compound, space group, experiment, method, result
TiV, #129, -, DFT (PBE), density 5.32 g/cm³; energy above competing phases 41 meV/atom; cohesive energy 5.29 eV/atom; states at Fermi level 1.88 per eV per atom
FeMoO₇V, #146, -, r2SCAN+U, density 3.00 g/cm³; energy above competing phases 6 meV/atom
VTcI6, R3, -, r2SCAN+rVV10, largest atomic moment 2.46 μB; magnetisation 0.00 T; lead of parallel spins over the best other order -33.5 meV per magnetic atom
GdSiZn, #119, -, DFT (r2SCAN), shear modulus 65 GPa; Young's modulus 157 GPa
Al₂BOs₂Y₂, #139, -, DFT (r2SCAN), volume 18.6 Å³/atom
RhSbSe, #198, "density 8.56 g/cm³ (pyrite type, 298 K, ordered, X-ray density)", DFT (r2SCAN), density 8.36 g/cm³; energy above competing phases -126 meV/atom; cohesive energy 4.14 eV/atom
V₂C (divanadium carbide), #164, V2C (Pbcn): volume 10.99 Å³/atom (diffraction), DFT (r2SCAN), volume 10.8 Å³/atom
AgIn3As2Te2, P-4m2, -, r2SCAN+rVV10, shear modulus 19 GPa; Young's modulus 50 GPa
AcKO₆Sn₂, #123, -, hybrid DFT (HSE06), computed least direct gap 3.05 eV
HInNi₃, #194, -, DFT (r2SCAN), volume 10.4 Å³/atom
AlCr2SeCl7, Cm, -, r2SCAN+rVV10, formation energy -1.54 eV/atom
BeF₂ (beryllium fluoride), #140, "BeF2 (amorphous, vitreous): density 2 g/cm³", hybrid DFT (HSE06), computed least direct gap 10.65 eV; density 1.92 g/cm³
TiZn, #227, -, DFT (r2SCAN), largest atomic moment 1.50 μB; magnetisation 0.72 T; size of the spin polarisation at Fermi level 58 %; lead of parallel spins over the best other order 174 meV per magnetic atom
B₃Ba₄LiN₆, #229, -, DFT (r2SCAN), magnetic moment 0.00 μB/atom
Fe₉NbO₁₆, #7, -, r2SCAN+U, volume 10.4 Å³/atom
AlO(OH), Pmn21, "AlO(OH) (boehmite, Cmcm): formation enthalpy -996.4 kJ/mol (298.15 K)", DFT (PBE), formation energy -2.24 eV/atom
C₃H₇O₃Br, #1, -, r2SCAN+rVV10, computed least direct gap 3.51 eV
Ni(OH)₂ (nickel hydroxide), #31, -, r2SCAN+U+rVV10, largest altermagnetic splitting 0.46 eV; mean altermagnetic splitting 0.065 eV; lead of the best altermagnetic order over the best other 4.5 meV per magnetic atom
HfO₈SrTa₂, #13, -, hybrid DFT (HSE06), computed band gap 5.87 eV
CrH₄Na, #146, -, DFT (r2SCAN), magnetic moment 0.00 μB/atom
BNbO₄, #141, -, DFT (r2SCAN), electronic permittivity by r2SCAN 5.47
CsNiO₂, #64, -, DFT (r2SCAN), volume 18.8 Å³/atom
BiLiS₂, #166, -, DFT (PBE), magnetic moment 0.00 μB/atom
Al₃Cs₂F₁₂Li, #166, -, r2SCAN0, magnetic moment 0.00 μB/atom